When the CaFeMnSi2(100) surface (space group I-4m2, tetragonal) (5.8 Å thick layer) is calculated with r2SCAN, the work function is 3.89 eV. We ran PBEsol on Al3Ga2RuSc3 (space group P-62m, hexagonal) and found that its heat of formation is -0.68 eV/atom. When the (100) surface of SrIrCoSi2 (space group I-4m2) (4.0 Å film) is calculated with PBEsol, the electronic density of states near the Fermi level (within about 0.2 eV) is 0.948 states/eV per atom. When F2Fe (space group Pbcn, orthorhombic) is calculated with r2SCAN (remark: not the ground state), the atomic volume is 11.6 Å^3/atom. When F2Fe (P42/mnm) is measured, the volume is 12.16 Å³/atom (diffraction). We ran PBEsol on the ordered PbS0.2Se0.4Te0.4(010) surface (space group Immm, orthorhombic) (9.3 Å thick layer) and found that its computed electronic band gap is 0.53 eV. We ran r2SCAN on a neutral O vacancy (next to 1 H and 1 S) in H2ZnSO5 (space group C2/c) (36-atom cell, from the pure elements) and found that its formation energy is 3.10 eV. We ran TM on the Sn_i^× defect in PtS4Sn (space group P-3m1, trigonal) (36-atom cell, chemical potentials of the pure elements) (remark: doubtful: it includes the strain energy of another functional's geometry) and found that its formation energy is 1.22 eV. When the Pt_Rh defect in KRhTe2 (space group R-3m, rhombohedral) (1/7 substitution) is calculated with r²SCAN+rVV10, the computed maximum gap around the Fermi energy is 0.661 eV and the computed ε(lowest unoccupied) − ε(highest occupied) is 0.000 eV.